Relaxed structures from a DFT study of Bi on Zr's site in PbZrO3 (Pbam)

They can include metastable forms and reference structures, such as a clean host or a free molecule. Learned potentials proposed many of the starting structures, and made any amorphous part.

A periodic cell (BiO96Pb32Zr31, charge +1), relaxed in r2SCAN:
160
Lattice="0 11.8259 -8.2202 0 -11.8259 -8.2202 -11.8314 0 -8.2202" pbc="T T T"
O -8.867 0.003 -22.45
O -11.823 0.014 -22.228
O -10.504 -1.832 -20.549
Pb -10.661 1.417 -20.524
O -10.209 4.032 -20.545
O -11.827 0 -18.873
O -5.915 0.001 -18.875
O -8.876 0.004 -18.653
O -11.822 5.917 -18.652
Zr -10.411 -7.389 -18.527
Zr -10.295 -1.468 -18.496
Zr -7.447 1.464 -18.501
Zr -10.412 4.452 -18.47
O -11.633 -9.01 -18.255
O -9.061 -3.095 -18.25
O -6.11 -2.812 -18.255
O -5.72 2.817 -18.257
O -8.659 3.12 -18.283
O -11.629 2.815 -18.242
Pb -10.601 -10.339 -16.485
Pb -7.585 -7.432 -16.507
Pb -10.089 -4.348 -16.453
O -10.035 -7.001 -16.444
O -7.694 -4.782 -16.435
Pb -7.128 -1.512 -16.45
O -10.65 -1.147 -16.44
O -4.74 -1.135 -16.438
O -7.095 1.142 -16.443
O -1.168 1.143 -16.431
Pb -10.621 1.522 -16.431
Pb -4.701 1.531 -16.441
Pb -7.644 4.385 -16.43
O -10.056 4.77 -16.441
O -7.694 7.052 -16.441
Pb -10.087 7.448 -16.427
O -11.623 -9 -14.688
O -8.673 -8.726 -14.667
O -9.056 -3.095 -14.631
O -3.146 -3.091 -14.63
O -6.099 -2.825 -14.631
O -11.636 2.813 -14.624
O -5.719 2.814 -14.63
O -8.676 3.104 -14.625
O -2.753 3.098 -14.623
O -9.063 8.729 -14.623
Zr -7.425 -10.379 -14.376
Bi -10.342 -7.388 -14.385
Zr -4.5 -7.376 -14.382
Zr -7.324 -4.423 -14.391
Zr -10.292 -1.469 -14.383
Zr -4.38 -1.469 -14.383
Zr -1.551 1.449 -14.374
Zr -7.452 1.468 -14.381
Zr -10.411 4.445 -14.382
Zr -4.488 4.444 -14.382
Zr -7.332 7.379 -14.382
Zr -10.292 10.361 -14.38
O -5.924 -5.912 -14.233
O -8.873 0.002 -14.231
O -2.963 0.009 -14.229
O -11.829 5.913 -14.231
O -5.921 5.902 -14.234
O -8.883 -5.919 -13.959
O -2.959 -5.91 -14.004
O -5.919 -0.005 -14.003
O -8.874 5.912 -14.006
O -2.961 5.918 -14
Pb -4.741 -10.357 -12.316
O -7.23 -9.976 -12.333
O -4.291 -7.756 -12.331
Pb -1.802 -7.382 -12.34
Pb -10.033 -4.407 -12.275
Pb -4.112 -4.443 -12.33
O -7.559 -4.094 -12.336
O -1.632 -4.072 -12.33
O -10.504 -1.836 -12.328
O -4.588 -1.833 -12.331
Pb -7.068 -1.456 -12.321
Pb -1.157 -1.49 -12.324
Pb -10.677 1.454 -12.343
Pb -4.759 1.469 -12.332
O -7.239 1.841 -12.327
O -1.315 1.84 -12.332
O -10.204 4.077 -12.331
O -4.287 4.074 -12.327
Pb -7.698 4.45 -12.342
Pb -1.795 4.446 -12.336
Pb -10.026 7.378 -12.334
Pb -4.114 7.377 -12.322
O -7.543 7.742 -12.327
O -4.586 9.992 -12.33
Pb -7.067 10.342 -12.32
Pb -7.641 -7.371 -12.226
O -2.963 -5.909 -10.659
O -5.915 0.002 -10.655
O -2.958 5.915 -10.656
O -8.871 -5.923 -10.649
O -11.826 0.003 -10.645
O -8.87 5.905 -10.641
O -5.939 -5.941 -10.445
O 0.001 -5.92 -10.436
O -8.875 0.002 -10.419
O -2.953 0.001 -10.428
O -5.924 5.901 -10.407
Zr -1.535 -10.358 -10.274
Zr -4.481 -7.383 -10.274
Zr -1.418 -4.452 -10.277
Zr -7.335 -4.443 -10.273
Zr -10.298 -1.466 -10.278
Zr -4.372 -1.466 -10.277
Zr -7.449 1.465 -10.274
Zr -1.533 1.471 -10.277
Zr -4.482 4.445 -10.277
Zr -7.335 7.38 -10.274
Zr -1.422 7.38 -10.278
Zr -4.376 10.359 -10.275
O -9.08 -3.115 -10.053
O -2.763 -8.729 -10.03
O -3.147 -3.097 -10.031
O -6.107 -2.82 -10.037
O -0.191 -2.817 -10.037
O -5.734 2.83 -10.013
O -8.679 3.102 -10.02
O -2.765 3.096 -10.025
O -3.149 8.73 -10.031
O -0.194 9.011 -10.033
Pb -1.732 -7.448 -8.217
O -4.132 -7.049 -8.22
O -1.777 -4.779 -8.219
Pb -4.167 -4.388 -8.226
Pb -7.122 -1.528 -8.217
Pb -1.214 -1.526 -8.222
O -10.65 -1.145 -8.22
O -4.736 -1.142 -8.218
O -7.09 1.131 -8.217
O -1.174 1.135 -8.219
Pb -4.694 1.531 -8.222
Pb -1.746 4.384 -8.209
O -4.134 4.778 -8.217
O -1.777 7.053 -8.22
Pb -4.166 7.439 -8.221
Pb -1.215 10.289 -8.22
O -3.131 -3.097 -6.409
O -6.1 -2.818 -6.403
O -0.188 -2.822 -6.408
O -5.728 2.821 -6.425
O -2.765 3.098 -6.404
O -0.19 9.012 -6.405
Zr -1.434 -4.435 -6.165
Zr -4.375 -1.471 -6.161
Zr -1.539 1.466 -6.162
Zr -1.42 7.379 -6.163
O -0.014 -5.927 -5.993
O -2.959 -0.002 -6.01
O -5.915 0.001 -5.788
O 0 -0.003 -5.786
O -1.63 -4.073 -4.111
Pb -1.162 -1.466 -4.109
O -1.326 1.831 -4.108
O -2.958 0.003 -2.206

A periodic cell (BiO96Pb32Zr31, charge -1), relaxed in r2SCAN:
160
Lattice="0 11.8259 -8.2202 0 -11.8259 -8.2202 -11.8314 0 -8.2202" pbc="T T T"
O -11.539 2.392 -22.737
O -8.981 0.086 -22.508
Pb -10.654 1.487 -20.691
O -10.481 -1.83 -20.555
O -10.104 3.942 -20.477
O -5.893 0.019 -18.881
O -11.786 -5.88 -18.717
O -11.828 5.936 -18.742
O -8.823 -0.055 -18.605
Zr -10.3 -1.462 -18.518
Zr -7.459 1.47 -18.506
Zr -10.411 4.445 -18.495
O -9.085 -3.131 -18.283
O -6.143 -2.774 -18.309
O -5.742 2.832 -18.253
O -11.673 -8.949 -18.232
O -11.68 2.847 -18.21
O -8.709 3.057 -18.175
O -9.873 -6.873 -16.642
Pb -10.596 -10.401 -16.482
Pb -7.609 -7.426 -16.509
O -7.694 -4.748 -16.463
Pb -10.078 -4.366 -16.498
Pb -7.142 -1.521 -16.47
O -4.74 -1.138 -16.456
O -1.196 1.097 -16.459
Pb -10.617 1.527 -16.455
Pb -4.699 1.52 -16.468
Pb -7.645 4.391 -16.461
O -10.046 4.807 -16.454
O -7.687 7.046 -16.45
O -10.646 -1.171 -16.443
O -7.068 1.107 -16.449
Pb -10.075 7.458 -16.443
O -8.563 -8.68 -14.677
O -6.103 -2.818 -14.669
O -11.638 2.831 -14.676
O -5.702 2.81 -14.652
O -8.67 3.092 -14.676
O -2.73 3.095 -14.661
O -9.035 8.753 -14.664
O -9.069 -3.088 -14.598
O -3.138 -3.104 -14.629
Bi -10.47 -7.366 -14.45
Zr -4.495 -7.383 -14.403
Zr -7.34 -4.436 -14.378
Zr -10.302 -1.467 -14.395
Zr -4.404 -1.488 -14.393
Zr -1.561 1.427 -14.395
Zr -7.444 1.461 -14.401
Zr -10.402 4.446 -14.413
Zr -4.476 4.441 -14.383
Zr -7.324 7.384 -14.409
Zr -10.316 10.337 -14.374
O -5.911 -5.914 -14.276
O -5.901 5.905 -14.268
O -8.888 0.021 -14.246
O -3.006 -0.025 -14.213
O -2.963 -5.923 -14.02
O -0.144 -0.21 -14.019
O -5.927 -0.019 -14.011
O -11.798 0.063 -14.011
O -8.869 5.927 -14.023
O -2.937 5.917 -13.979
O -8.837 -5.858 -13.901
O -11.829 -5.578 -13.848
Pb -4.771 -10.344 -12.375
Pb -7.728 -7.392 -12.372
Pb -1.786 -7.368 -12.373
Pb -10.159 -4.483 -12.382
Pb -10.646 1.433 -12.369
O -7.237 1.822 -12.357
O -10.166 4.06 -12.382
Pb -7.699 4.447 -12.375
Pb -1.76 4.546 -12.355
O -7.495 7.792 -12.363
O -7.286 -10.012 -12.339
O -4.276 -7.738 -12.335
Pb -4.116 -4.443 -12.33
O -1.631 -4.094 -12.344
O -7.397 -4.04 -12.333
O -4.612 -1.874 -12.335
O -10.513 -1.795 -12.333
Pb -7.099 -1.477 -12.343
Pb -1.212 -1.424 -12.288
Pb -4.747 1.453 -12.346
O -1.345 1.76 -12.332
O -4.283 4.062 -12.349
Pb -10.035 7.365 -12.34
Pb -4.145 7.418 -12.319
O -4.593 9.99 -12.342
Pb -7.076 10.339 -12.274
O -8.825 5.93 -10.796
O -8.86 -5.921 -10.662
O -5.916 -0.012 -10.685
O -2.918 5.883 -10.712
O -2.925 -5.939 -10.629
O -0.043 -0.059 -10.589
O -11.792 0.05 -10.646
O -5.88 -5.885 -10.391
O -8.86 -0.009 -10.433
O -2.978 0.01 -10.432
O -5.883 5.928 -10.423
Zr -4.499 -7.378 -10.298
Zr -7.353 -4.449 -10.311
Zr -1.405 -4.45 -10.285
Zr -10.297 -1.474 -10.297
Zr -4.391 -1.47 -10.284
Zr -7.446 1.466 -10.305
Zr -1.527 1.481 -10.299
Zr -10.396 4.436 -10.339
Zr -4.475 4.43 -10.305
Zr -7.33 7.372 -10.309
Zr -1.436 7.41 -10.282
Zr -4.371 10.373 -10.284
O -5.708 2.805 -10.076
O -8.657 3.103 -10.098
O -2.778 -8.744 -10
O -3.146 -3.1 -10.047
O -9.02 -3.048 -9.991
O -6.091 -2.824 -9.975
O -0.168 -2.846 -10.033
O -2.786 3.078 -10.007
O -3.191 8.706 -10.009
O -0.187 9.015 -10.036
Pb -1.783 -7.452 -8.286
Pb -4.201 -4.383 -8.264
Pb -7.154 -1.556 -8.25
Pb -1.215 -1.481 -8.286
Pb -4.679 1.518 -8.258
O -4.104 -7.046 -8.225
O -1.736 -4.771 -8.212
O -10.669 -1.103 -8.228
O -4.733 -1.083 -8.236
O -1.194 1.119 -8.22
O -7.078 1.159 -8.245
Pb -1.732 4.376 -8.234
O -4.135 4.777 -8.237
O -1.794 7.033 -8.241
Pb -4.19 7.427 -8.2
Pb -1.208 10.302 -8.173
O -6.093 -2.823 -6.47
O -0.113 8.898 -6.493
O -3.211 -3.081 -6.443
O -5.672 2.773 -6.369
O -2.741 3.119 -6.415
O -0.275 -2.686 -6.345
Zr -1.476 -4.355 -6.162
Zr -4.41 -1.448 -6.185
Zr -7.45 1.46 -6.193
Zr -1.532 1.474 -6.173
Zr -1.419 7.368 -6.172
O -2.961 0.009 -6.006
O -0.025 5.871 -6.007
O -5.945 -0.009 -5.79
O -1.757 -3.945 -4.081
Pb -1.183 -1.444 -4.15
O -1.325 1.857 -4.119
O -2.935 -0.012 -2.236
Zr -1.517 1.466 -2.072

A periodic cell (BiO96Pb32Zr31, charge -3), relaxed in r2SCAN:
160
Lattice="0 11.8259 -8.2202 0 -11.8259 -8.2202 -11.8314 0 -8.2202" pbc="T T T"
O -8.898 0.012 -22.423
O -11.829 -0.031 -22.199
Pb -10.65 1.291 -20.554
O -10.586 -1.776 -20.538
O -11.256 5.003 -20.313
O -5.884 0.057 -18.853
O -11.77 0.081 -18.84
O -11.712 -5.786 -18.672
O -8.895 0.02 -18.676
O -8.992 -3.048 -18.563
Zr -10.4 -7.361 -18.505
Zr -10.303 -1.501 -18.487
Zr -7.467 1.456 -18.49
Zr -10.415 4.514 -18.516
O -6.137 -2.728 -18.267
O -11.719 -8.886 -18.176
O -11.694 2.923 -18.206
O -5.766 2.89 -18.204
O -8.733 3.076 -18.227
O -11.655 6.194 -18.074
O -9.918 -6.863 -16.583
Pb -7.656 -7.464 -16.496
O -1.277 1.015 -16.461
Pb -10.649 1.562 -16.458
Pb -7.648 4.401 -16.467
Pb -10.227 7.314 -16.498
Pb -10.597 -10.277 -16.437
O -7.622 -4.57 -16.436
Pb -7.164 -1.565 -16.443
O -4.691 -1.19 -16.444
O -10.647 -1.149 -16.439
O -7.13 1.128 -16.443
Pb -4.699 1.589 -16.439
O -9.982 4.855 -16.41
O -7.66 7.121 -16.43
O -10.645 10.649 -16.418
Pb -10.231 -4.57 -16.287
O -8.655 -8.956 -15.069
O -11.757 -9.184 -14.736
O -11.709 2.939 -14.699
O -5.782 2.918 -14.708
O -2.887 2.977 -14.725
O -0.222 -2.786 -14.576
O -6.194 -2.658 -14.601
O -8.705 3.091 -14.644
O -11.518 -5.286 -14.465
O -3.249 -3.174 -14.466
O -9.083 -3.072 -14.486
Zr -4.48 -7.364 -14.363
O -5.675 -5.694 -14.385
Zr -10.296 -1.458 -14.385
Zr -4.398 -1.462 -14.394
Zr -1.556 1.439 -14.387
Zr -7.446 1.483 -14.39
Zr -10.389 4.458 -14.378
Zr -4.472 4.465 -14.372
Zr -7.338 7.402 -14.407
Zr -10.293 10.33 -14.381
Zr -7.318 -4.431 -14.347
O -11.709 6.034 -14.295
O -5.777 6.027 -14.302
O -8.998 8.76 -14.342
O -2.906 -0.119 -14.174
O -8.845 0.004 -14.226
Bi -10.28 -7.528 -14.072
O -2.755 5.785 -14.098
O -2.802 -6.034 -14.042
O -8.699 -5.839 -13.954
O -11.75 0.146 -13.998
O -5.837 0.1 -14.025
O -8.78 5.919 -13.959
Pb -10.411 -4.536 -12.487
Pb -7.102 -1.551 -12.381
Pb -1.179 -1.499 -12.357
Pb -4.774 -10.393 -12.313
O -7.245 -10.014 -12.341
O -4.188 -7.718 -12.316
Pb -7.737 -7.48 -12.251
Pb -1.77 -7.332 -12.299
Pb -4.17 -4.32 -12.322
O -1.584 -4.105 -12.326
O -7.192 -3.998 -12.305
O -4.668 -1.855 -12.325
O -10.561 -1.738 -12.321
Pb -10.649 1.386 -12.294
Pb -4.761 1.449 -12.335
O -7.212 1.845 -12.333
O -1.347 1.795 -12.323
O -10.171 4.119 -12.344
O -4.417 4.146 -12.328
Pb -1.74 4.439 -12.297
Pb -7.688 4.478 -12.343
Pb -10.104 7.403 -12.317
Pb -4.4 7.507 -12.315
O -7.091 7.746 -12.336
O -4.701 9.953 -12.326
Pb -7.126 10.234 -12.272
O -8.764 5.938 -10.766
O -5.841 0.069 -10.676
O -8.77 -5.963 -10.6
O -2.822 -5.998 -10.582
O -11.776 0.099 -10.62
O -2.766 5.788 -10.571
O -8.851 -0.009 -10.416
O -2.92 -0.032 -10.435
O -5.756 6.054 -10.37
Zr -1.544 -10.366 -10.267
Zr -4.49 -7.351 -10.289
Zr -7.376 -4.426 -10.309
Zr -1.421 -4.427 -10.268
Zr -10.303 -1.492 -10.272
Zr -4.394 -1.451 -10.266
Zr -7.437 1.449 -10.278
Zr -1.54 1.476 -10.285
Zr -4.47 4.462 -10.281
Zr -7.347 7.396 -10.252
Zr -4.378 10.367 -10.267
O -5.694 -5.685 -10.192
O -3.218 -3.15 -10.174
Zr -1.446 7.411 -10.246
O -3.181 8.702 -10.21
O -9.019 -3.058 -10.061
O -0.222 -2.748 -10.077
O -6.12 -2.752 -9.956
O -5.761 2.892 -9.967
O -2.839 3.029 -9.971
O -8.686 3.083 -10.048
O -0.218 9.091 -10.011
O -2.829 -8.774 -9.924
Pb -4.326 -4.471 -8.346
O -7.022 1.03 -8.251
Pb -1.756 -7.473 -8.183
O -4.115 -6.983 -8.225
O -1.762 -4.604 -8.236
Pb -7.178 -1.569 -8.242
Pb -1.241 -1.477 -8.228
O -4.658 -1.136 -8.223
O -1.176 1.106 -8.214
Pb -4.677 1.562 -8.22
Pb -1.748 4.436 -8.217
O -4.123 4.849 -8.207
O -1.879 7.196 -8.175
Pb -4.279 7.361 -8.162
Pb -1.217 10.319 -8.2
O -6.093 -2.775 -6.474
O -2.84 3.037 -6.483
O -5.761 2.886 -6.424
O -0.338 -2.561 -6.314
Zr -1.505 -4.397 -6.17
O -3.178 -3.094 -6.168
Zr -4.393 -1.456 -6.186
Zr -7.419 1.415 -6.188
Zr -1.444 7.382 -6.152
Zr -1.538 1.497 -6.143
O -2.889 -0.042 -5.987
O -5.838 0.047 -5.799
Pb -1.17 -1.532 -4.203
O -1.286 -4.176 -4.08
O -1.347 1.882 -4.102
O -2.97 0.009 -2.277

A periodic cell (BiO96Pb32Zr31, charge -2, atomic moments summing to 0.6 μB), relaxed in r2SCAN:
160
Lattice="0 11.8259 -8.2202 0 -11.8259 -8.2202 -11.8314 0 -8.2202" pbc="T T T"
O -11.484 2.311 -22.711
O -8.999 0.071 -22.523
Pb -10.616 1.523 -20.691
O -10.502 -1.84 -20.562
O -10.167 3.911 -20.462
O -5.878 0.016 -18.876
O -11.799 -5.904 -18.677
O -8.809 -0.092 -18.6
Zr -10.304 -1.473 -18.518
Zr -7.468 1.463 -18.511
Zr -10.423 4.436 -18.493
O -9.092 -3.146 -18.293
O -6.145 -2.786 -18.307
O -5.799 2.838 -18.262
O -11.721 -8.916 -18.21
O -11.703 2.839 -18.183
O -8.749 3.013 -18.153
O -9.856 -6.881 -16.632
Pb -10.59 -10.431 -16.506
Pb -7.624 -7.449 -16.478
O -7.689 -4.748 -16.476
Pb -10.071 -4.356 -16.488
Pb -7.138 -1.532 -16.461
O -10.646 -1.184 -16.451
O -4.728 -1.128 -16.458
O -1.208 1.109 -16.465
Pb -10.616 1.526 -16.455
Pb -4.704 1.525 -16.479
Pb -7.645 4.375 -16.482
O -7.07 1.108 -16.448
O -10.046 4.789 -16.443
O -7.671 7.017 -16.445
Pb -10.069 7.44 -16.446
O -8.528 -8.693 -14.67
O -3.098 -3.068 -14.667
O -6.078 -2.831 -14.686
O -11.637 2.82 -14.687
O -8.658 3.097 -14.657
O -9.027 8.743 -14.672
O -9.029 -3.047 -14.625
O -5.685 2.773 -14.621
O -2.715 3.098 -14.647
Bi -10.656 -7.349 -14.535
Zr -4.51 -7.395 -14.412
Zr -7.346 -4.441 -14.384
Zr -10.31 -1.472 -14.398
Zr -4.404 -1.496 -14.39
Zr -7.446 1.45 -14.403
Zr -1.559 1.418 -14.404
Zr -10.409 4.435 -14.411
Zr -4.465 4.424 -14.412
Zr -7.318 7.366 -14.409
Zr -10.327 10.318 -14.383
O -5.948 -5.949 -14.308
O -8.901 0.027 -14.257
O -3.045 0.013 -14.212
O -5.913 5.879 -14.223
O -0.201 -0.284 -14.074
O -2.998 -5.909 -14.034
O -5.952 -0.046 -14.011
O -11.803 0.053 -14.026
O -8.876 5.92 -14.017
O -2.941 5.909 -13.998
O -8.871 -5.793 -13.912
O -11.801 -5.522 -13.755
Pb -7.821 -7.433 -12.51
Pb -4.772 -10.311 -12.366
O -4.324 -7.725 -12.359
Pb -1.833 -7.424 -12.354
Pb -10.172 -4.5 -12.375
Pb -10.648 1.407 -12.373
Pb -4.752 1.445 -12.362
O -7.246 1.81 -12.355
O -10.18 4.05 -12.375
Pb -7.693 4.434 -12.397
Pb -1.792 4.505 -12.364
O -7.511 7.788 -12.365
O -7.306 -10.054 -12.346
Pb -4.158 -4.503 -12.306
O -1.612 -4.101 -12.349
O -7.336 -4.036 -12.334
O -4.611 -1.88 -12.332
O -10.505 -1.785 -12.338
Pb -7.094 -1.484 -12.34
Pb -1.221 -1.436 -12.282
O -1.333 1.735 -12.334
O -4.271 4.042 -12.349
Pb -10.03 7.358 -12.347
Pb -4.16 7.391 -12.318
O -4.595 9.963 -12.341
Pb -7.067 10.342 -12.27
O -8.827 5.914 -10.801
O -2.972 -5.918 -10.672
O -5.926 -0.036 -10.677
O -11.775 0.053 -10.651
O -2.93 5.875 -10.715
O -8.867 -5.937 -10.644
O -0.061 -0.089 -10.566
O -5.879 5.924 -10.451
O -0.009 5.927 -10.498
O -5.857 -5.865 -10.415
O -8.859 -0.023 -10.428
O -2.99 0.003 -10.433
Zr -1.537 -10.35 -10.29
Zr -4.498 -7.402 -10.273
Zr -7.348 -4.481 -10.322
Zr -1.414 -4.466 -10.297
Zr -10.295 -1.489 -10.301
Zr -4.394 -1.484 -10.282
Zr -7.449 1.452 -10.306
Zr -1.53 1.464 -10.296
Zr -10.39 4.425 -10.34
Zr -4.483 4.416 -10.308
Zr -7.331 7.36 -10.309
Zr -1.449 7.396 -10.284
Zr -4.369 10.364 -10.283
O -2.907 -8.862 -10.192
O -5.71 2.787 -10.091
O -8.683 3.072 -10.085
O -0.194 9.008 -10.05
O -3.139 -3.11 -10.025
O -8.994 -3.04 -9.969
O -6.072 -2.852 -9.95
O -0.173 -2.872 -10.027
O -2.787 3.067 -10.028
O -3.208 8.683 -9.997
Pb -4.213 -4.404 -8.267
Pb -7.159 -1.592 -8.261
Pb -1.216 -1.494 -8.291
O -7.07 1.143 -8.252
Pb -4.679 1.498 -8.262
Pb -1.609 -7.371 -8.244
O -4.228 -7.082 -8.228
O -1.721 -4.816 -8.205
O -10.669 -1.11 -8.236
O -4.721 -1.086 -8.233
O -1.212 1.109 -8.217
Pb -1.733 4.365 -8.24
O -4.138 4.746 -8.248
O -1.798 7.009 -8.246
Pb -4.186 7.42 -8.187
Pb -1.213 10.29 -8.155
O -3.194 -3.083 -6.455
O -6.07 -2.861 -6.49
O -0.086 8.845 -6.529
O -0.262 -2.706 -6.37
O -5.66 2.737 -6.364
O -2.738 3.116 -6.389
Zr -1.48 -4.358 -6.151
Zr -4.408 -1.458 -6.184
Zr -7.451 1.425 -6.206
Zr -1.533 1.462 -6.178
Zr -1.425 7.348 -6.169
O -2.968 0.006 -5.992
O -0.038 5.846 -6.013
O -5.952 -0.045 -5.793
O -1.784 -3.934 -4.078
Pb -1.195 -1.426 -4.111
O -1.286 1.835 -4.131
O -2.883 -0.084 -2.25

A periodic cell (BiO96Pb32Zr31, atomic moments summing to 0.9 μB), relaxed in r2SCAN:
160
Lattice="0 11.8259 -8.2202 0 -11.8259 -8.2202 -11.8314 0 -8.2202" pbc="T T T"
O -8.902 0.027 -22.481
O -10.492 -1.838 -20.56
Pb -10.667 1.444 -20.608
O -10.105 3.973 -20.493
O -5.904 0 -18.883
O -11.815 -5.914 -18.686
O -11.819 5.916 -18.698
O -8.852 -0.018 -18.641
Zr -10.292 -1.463 -18.513
Zr -7.447 1.463 -18.508
Zr -10.403 4.443 -18.484
O -11.635 -8.996 -18.254
O -9.065 -3.109 -18.267
O -6.108 -2.81 -18.279
O -5.711 2.813 -18.264
O -11.643 2.826 -18.233
O -8.666 3.087 -18.218
Pb -10.599 -10.369 -16.494
Pb -7.594 -7.437 -16.513
O -9.947 -6.946 -16.549
O -7.688 -4.769 -16.454
Pb -10.078 -4.355 -16.479
Pb -7.128 -1.522 -16.465
O -10.645 -1.153 -16.451
O -4.734 -1.139 -16.453
O -7.072 1.122 -16.451
O -1.177 1.112 -16.455
Pb -10.609 1.52 -16.455
Pb -4.695 1.516 -16.457
O -7.684 7.061 -16.451
Pb -7.637 4.384 -16.446
O -10.036 4.787 -16.447
Pb -10.073 7.443 -16.449
O -8.577 -8.711 -14.691
O -8.66 3.097 -14.651
O -11.576 -9.224 -14.604
O -9.054 -3.093 -14.634
O -3.14 -3.103 -14.64
O -6.097 -2.816 -14.648
O -11.623 2.813 -14.649
O -5.705 2.809 -14.649
O -2.732 3.106 -14.639
O -9.058 8.727 -14.641
Bi -10.386 -7.385 -14.409
Zr -4.485 -7.385 -14.399
Zr -7.318 -4.436 -14.397
Zr -10.291 -1.472 -14.396
Zr -4.384 -1.481 -14.395
Zr -1.554 1.438 -14.393
Zr -7.44 1.458 -14.396
Zr -10.398 4.442 -14.401
Zr -4.482 4.446 -14.39
Zr -7.325 7.38 -14.4
Zr -10.297 10.349 -14.389
O -5.901 -5.913 -14.258
O -5.915 5.9 -14.253
O -8.872 0.004 -14.249
O -2.974 -0.011 -14.236
O -11.825 5.898 -14.24
O -2.948 -5.921 -14.017
O -0.045 -0.076 -14.011
O -11.815 0.015 -14.016
O -5.911 -0.009 -14.014
O -8.864 5.915 -14.016
O -2.97 5.925 -13.993
O -8.827 -5.883 -13.919
Pb -1.786 -7.381 -12.357
Pb -10.658 1.45 -12.363
O -10.178 4.057 -12.36
Pb -7.691 4.443 -12.364
Pb -1.787 4.473 -12.361
Pb -10.02 7.379 -12.353
Pb -4.748 -10.355 -12.337
O -7.245 -9.998 -12.34
O -4.272 -7.755 -12.34
Pb -7.677 -7.394 -12.3
Pb -10.041 -4.437 -12.321
Pb -4.101 -4.448 -12.344
O -7.505 -4.059 -12.338
O -1.624 -4.085 -12.344
O -4.588 -1.853 -12.34
O -10.502 -1.823 -12.34
Pb -7.073 -1.471 -12.339
Pb -1.161 -1.475 -12.325
Pb -4.749 1.457 -12.342
O -7.23 1.828 -12.347
O -1.327 1.812 -12.341
O -4.282 4.064 -12.345
Pb -4.13 7.382 -12.325
O -7.525 7.767 -12.348
O -4.579 9.986 -12.342
Pb -7.064 10.344 -12.321
O -8.862 -5.913 -10.655
O -2.941 -5.923 -10.662
O -11.809 0.015 -10.653
O -5.906 -0.005 -10.676
O -8.846 5.911 -10.72
O -2.942 5.906 -10.686
O -0.006 -0.021 -10.643
O -5.897 -5.91 -10.424
O -8.863 -0.008 -10.432
O -2.956 0.003 -10.431
O -5.9 5.911 -10.434
Zr -1.525 -10.362 -10.288
Zr -4.484 -7.382 -10.294
Zr -1.407 -4.453 -10.289
Zr -7.329 -4.448 -10.294
Zr -10.289 -1.475 -10.294
Zr -4.373 -1.468 -10.29
Zr -7.44 1.459 -10.294
Zr -1.521 1.469 -10.296
Zr -10.398 4.436 -10.328
Zr -4.473 4.437 -10.296
Zr -7.33 7.374 -10.297
Zr -1.419 7.384 -10.295
Zr -4.37 10.361 -10.287
O -8.662 3.093 -10.061
O -2.75 -8.726 -10.027
O -9.054 -3.094 -10.041
O -3.144 -3.103 -10.047
O -6.098 -2.817 -10.026
O -0.18 -2.828 -10.043
O -5.715 2.815 -10.046
O -2.764 3.086 -10.028
O -3.152 8.725 -10.024
O -0.188 9.011 -10.043
Pb -1.75 -7.441 -8.252
Pb -4.176 -4.387 -8.251
Pb -1.209 -1.508 -8.251
O -4.106 -7.052 -8.231
O -1.769 -4.785 -8.229
Pb -7.126 -1.539 -8.24
O -10.653 -1.136 -8.232
O -4.734 -1.129 -8.234
O -7.07 1.124 -8.238
O -1.174 1.127 -8.227
Pb -4.674 1.522 -8.247
Pb -1.73 4.374 -8.237
O -4.126 4.772 -8.234
O -1.772 7.044 -8.238
Pb -4.165 7.432 -8.227
Pb -1.215 10.281 -8.218
O -3.166 -3.089 -6.444
O -6.1 -2.816 -6.426
O -0.213 -2.775 -6.406
O -5.68 2.787 -6.412
O -2.74 3.106 -6.421
O -0.166 8.974 -6.441
Zr -1.456 -4.397 -6.17
Zr -4.382 -1.459 -6.178
Zr -7.424 1.445 -6.18
Zr -1.526 1.467 -6.177
Zr -1.412 7.368 -6.177
O -2.953 0.002 -6.019
O -0.045 -5.8 -5.86
O -5.917 -0.011 -5.79
O -1.68 -4.017 -4.108
Pb -1.159 -1.451 -4.124
O -1.315 1.835 -4.12
O -2.948 0 -2.23

A periodic cell (BiO48Pb16Zr15, charge -3), relaxed in r2SCAN:
80
Lattice="-5.9157 0 8.2202 5.9157 0 8.2202 0 11.8259 0" pbc="T T T"
O 0.297 2.412 1.8
O -0.387 9.249 1.866
O 0.522 6.816 2.03
Bi 1.017 4.561 2.107
Zr -1.421 7.396 2.066
O -0.021 11.773 2.564
Pb -1.661 4.4 3.885
Pb 1.218 1.442 3.964
Pb 1.771 7.442 3.974
Pb -1.205 10.321 4.036
O -1.284 1.829 4.118
O -1.503 7.71 4.102
O 1.318 9.957 4.124
O 1.633 4.018 4.236
O -2.979 5.976 5.763
O 0.038 0.019 5.867
O 3.022 5.866 5.874
O -2.937 0.014 6.016
O 3.042 11.731 5.997
Zr -1.512 1.488 6.146
O 0.037 5.924 6.102
Zr 1.53 10.358 6.147
Zr 4.37 1.476 6.173
Zr 1.435 4.44 6.223
Zr -1.419 7.347 6.161
O -3.044 8.811 6.241
Zr -4.344 10.351 6.159
O 3.026 2.949 6.446
O 2.827 8.76 6.482
O -0.126 8.961 6.466
O 0.1 2.886 6.552
O -2.898 2.986 6.565
Pb -4.637 1.48 8.13
O -4.127 4.992 8.086
O 4.674 1.034 8.217
O -1.184 1.054 8.221
Pb 1.194 1.52 8.18
O 4.197 7.008 8.236
O -1.797 7.169 8.228
Pb -4.253 7.367 8.194
Pb 1.752 7.437 8.19
Pb -1.199 10.247 8.155
Pb 4.602 10.281 8.154
O -4.705 10.647 8.217
O 1.203 10.679 8.22
Pb -1.859 4.369 8.296
Pb 4.207 4.428 8.29
O 1.882 4.773 8.266
O 0.228 2.792 9.981
O 2.785 8.732 9.99
O -0.178 9.049 10.016
O -2.617 3.06 10.058
O 3.191 3.095 10.148
O -3.156 8.749 10.174
Zr -1.523 1.401 10.258
Zr 4.398 1.406 10.26
Zr 1.397 4.442 10.298
O 0.033 5.944 10.317
Zr -1.408 7.392 10.272
Zr -4.432 10.334 10.253
Zr 1.524 10.325 10.27
O -3.042 0.034 10.424
O 3.01 11.734 10.477
O 0.073 0.026 10.642
O 2.927 5.946 10.694
O -2.804 5.999 10.806
Pb -1.903 4.381 12.196
Pb 1.14 1.432 12.299
O -1.297 1.771 12.33
O 1.377 4.108 12.311
O 1.31 10.002 12.324
Pb 1.772 7.303 12.41
O -1.465 7.826 12.352
Pb -1.135 10.289 12.418
O 0.075 0.052 14.026
O 0.08 5.994 14.239
Zr 1.437 4.423 14.337
Zr -1.432 7.34 14.354
O -0.198 9.055 14.583
O 0.106 2.879 14.722
